When Li2AuSb (F-43m) is measured, the volume is 16.71 Å³/atom (diffraction). At the PET-MAD-S 1.6 (machine-learned potential) level, Li2AuSb (space group F-43m, #216) shows a volume of 17.5 Å³/atom.
At the DFT-r2SCAN level, Pd4SiGe3 (space group I4mm, #107) shows a density of states within about 0.2 eV of the Fermi level of 0.224 states/eV per atom.